Calculated properties

According to r²SCAN+U, NaFe2O4 (I-4) has a crystal density of 3.30 g/cc.

According to r²SCAN+rVV10, BaTaO2F3 (P2_1) has a crystal density of 6.57 g/cc, a decomposition energy (negative if stable) of 0 meV/atom and a cohesion energy of 6.41 eV per atom.

According to DFT (r2SCAN), TiRuOsSi (F-43m) has a crystal density of 11.39 g/cc, a decomposition energy (negative if stable) of -3 meV/atom and a cohesion energy of 6.78 eV per atom.

According to DFT (r2SCAN), NbCoBe4 (P-6m2) has a magnetic moment of 0.00 μB per atom.

According to DFT (r2SCAN), K2NaAs (F-43m) has a magnetic moment of 0.00 μB per atom.

According to DFT (r2SCAN), LiBe3AlO5 (R3m) has an E_f of -2.96 eV per atom.

According to DFT (r2SCAN), LiPdCuAu (P4/nmm) has a calculated VBM–CBM gap of 0.00 eV.

According to DFT (r2SCAN), Cs3LaF6 (R-3) has an E_f of -3.51 eV per atom.

At the DFT (PBE) level, cuprite (dicopper oxide) shows a V/N of 13.2 Å3/atom. In experiments on Cu2O (Pn-3m), the volume is 12.96 Å³/atom (diffraction).

At the DFT (r2SCAN) level, Sc2Zr3Co13 (P3m1) shows a maximum local magnetic moment of 1.93 μB, a volume magnetization μ0M of 0.77 T, a magnitude of the spin polarisation P at the Fermi energy of 47 % and an energy by which FM order is favored over the best competing order of 14 meV per magnetic atom.

At the DFT (PBE) level, Ti2B2C (R-3m) shows a V/N of 9.2 Å3/atom.

At the DFT (r2SCAN) level, LaSc(BO3)2 (R-3) (non-spin-polarized) shows a crystal density of 4.24 g/cc and a cohesion energy of 7.03 eV per atom.

At the DFT (r2SCAN) level, Ba9Pd (P2_1/m) shows a V/N of 60.4 Å3/atom.

At the hybrid DFT (HSE06) level, scheelite-type silver perrhenate shows a V/N of 14.9 Å3/atom. As measured, it has a volume of 14.18 Å³/atom (297 K, diffraction).

At the DFT (PBE) level, Li2PbF6 (P-31m) shows a magnetic moment of 0.00 μB per atom.

According to DFT (r2SCAN), dinickel silicide (I4/mcm) has a magnetic moment of 0.00 μB per atom.